Computed values

According to r²SCAN, In8RhP7F48 [No. 1] has an atomic volume of 15.0 A^3/atom.
At the r²SCAN level, Ti4CO [Imma] shows an atomic volume of 12.6 A^3/atom.
According to r2SCAN+rVV10, Sc2YSb [No. 86] has an atomic volume of 25.9 A^3/atom.
At the r²SCAN level, Cu3Li2Si [No. 166] shows an atomic volume of 13.2 A^3/atom.
According to optB86b-vdW, AlSe (aluminum monoselenide) [No. 194] has an atomic volume of 25.1 A^3/atom.
According to r2SCAN+rVV10, Li10BaMg2 [Fmmm] has an atomic volume of 25.2 A^3/atom.
According to r2SCAN+rVV10, half-Heusler SnPdTi has an atomic volume of 19.4 A^3/atom.
According to r2SCAN+rVV10, CdAg2GeTeSe3 [No. 8] has an atomic volume of 27.2 A^3/atom.
According to r2SCAN+rVV10, Zn2Hg3Se4S [No. 44] has an atomic volume of 25.5 A^3/atom.
At the r²SCAN level, NaNb3O8 (sodium triniobate) [No. 11] shows an atomic volume of 15.8 A^3/atom. When NaNb3O8 (Pmmn) is measured, the volume is 14.05 Å³/atom (diffraction).
At the r²SCAN level, Sn5Te6 [No. 166] shows an atomic volume of 32.7 A^3/atom.
According to r²SCAN, Al3CuHf2 [No. 166] has an atomic volume of 16.4 A^3/atom.